Calculated properties

| Crystal | Symmetry | System | Method | Remark | Computed band gap [eV] | expt. |
|---|---|---|---|---|---|---|
| Ge₂Sb₂S₅ | Cm | - | r2SCAN | doubtful | 0.51 | - |
| NiO | R-3m | - | LDA | - | 0.38 | band gap 4.0 eV (powder, O K-edge x-ray emission and absorption) |
| GaAlAsP | Pmm2 | at 3 GPa | TASK | - | 2.02 | - |
| CuPt-ordered InGaAs2 | R3m | - | HSEsol | - | 0.15 | Ga0.5In0.5As (alloy): band gap 0.8 eV (polycrystal, 100 K, direct, n = 5e16 to 2.5e18 cm-3, photoconductivity) |
| Ba₂HfTiSe₆ | P3̄m1 | - | PBE | - | 0.00 | - |
| Hf2TaTiO8 | P-4m2 | - | PBEsol+U | - | 0.00 | - |
| AuSn2 | I4/mmm | - | revPBE | - | 0.00 | AuSn2 (Pbca): band gap 0 eV (a metal, no gap) |
| InSc₃AlN₅ | Cm | - | HSEsol | - | 2.21 | - |
| InGa₄AlP₆ | Cm | +1.5% biaxial strain in the (100) plane, other dimensions held | HSE06@PBE | - | 2.07 | - |
| YAlBN₃ | P3m1 | - | PBE | - | 1.55 | - |
| 2H-germanium carbide | - | started as wurtzite | revTPSS | - | 2.27 | - |
| PbRu2NbO6 | P4/mmm | - | HSE06 | - | 0.00 | - |
| SnGeTe₂ | R3̄m | - | HSE06@PBE | - | 0.36 | - |
| rock-salt barium selenide | Fm3̄m | - | GW (G₀W₀@PBE) | - | 2.98 | band gap 3.42 eV (NaCl type, single crystal, 2 K, indirect, X conduction band to Γ valence band) |
| Be3ZnO3Se | Pm | +0.75% uniaxial strain along [100] | PBEsol | - | 0.27 | - |
| α-germanium telluride | - | - | PBE | - | 0.38 | optical gap 0.5 eV |
| open-framework silicon (Si24) | - | at 4 GPa | HSE06@PBE | - | 0.97 | Si (Si24, orthorhombic, Cmcm) at ambient pressure: band gap 1.3 eV (direct, approximate value) |
| Pt₂Si (diplatinum silicide) | I4/mmm | - | vdW-DF | - | 0.00 | - |
| InBN₂ | Pmm2 | - | TPSS | - | 0.23 | - |
| In₂Al₂P₃As | R3m | - | PBEsol | - | 0.73 | - |
| In2O3 | Pbca | +2.25% shear strain between [100] and [001] | r2SCAN | - | 1.69 | unstrained In2O3 (cubic, Ia-3): band gap 2.8 eV |
| Ga₃AlN₄ | Pm | - | r2SCAN | - | 2.89 | Al0.25Ga0.75N (alloy, amorphous): optical gap 4.1 eV (film, from transmission cutoff near 300 nm, UV-visible transmission) |
| Si₂GeO₆ | C2 | +2.25% biaxial strain in the (001) plane, other dimensions held | LAK | - | 5.20 | - |
| ScAlSiO | R3̄m | - | PBEsol | - | 0.00 | - |